Simulation summary

r2SCAN meta-GGA gives the (11-1) facet of ZrTa₁₁Si₂₄ [No. 5] a surface energy γ of 2.12 J m⁻².
the study of doping limits (r²SCAN, against HSE06's band edges) gives CdZnGe₂P₄ [No. 82] an n-type pinning energy below the CBM of 0.25 eV and a lowest Fermi level attainable by p-type doping, referenced to the VBM of 0.13 eV.
r2SCAN meta-GGA predicts that the (211) facet of BaAg₄Ga₂ [No. 139] (remark: perhaps lowered by a distortion) has a surface energy γ of 0.53 J m⁻².
HSE06 (on a learned potential's structures, which DFT didn't relax again where its forces were small, with any size correction from that potential's own relaxations, and in HSE06's lattice) predicts that CaLaFeSnO₆ [No. 7] (remark: here with no correction for the supercell's size) has an O vacancy migration barrier along the lowest-energy path (HSE06) of 0.73 eV.
HSE06 hybrid DFT predicts that m-HfO₂ has a formation enthalpy of -3.64 eV atom⁻¹. Measurements on it find a formation enthalpy of -1145 kJ/mol (298 K, Barin thermochemical tables).
HSE06 hybrid DFT gives Cu₂CdSnTe₃S [No. 8] a theoretical E_g of 0.69 eV.
r2SCAN meta-GGA predicts that the (001) facet of Fe₂Ir [No. 63] has a surface energy γ of 2.47 J m⁻².
HSE06 hybrid DFT gives WMo₃Se₈ [No. 187] a theoretical E_g of 1.38 eV.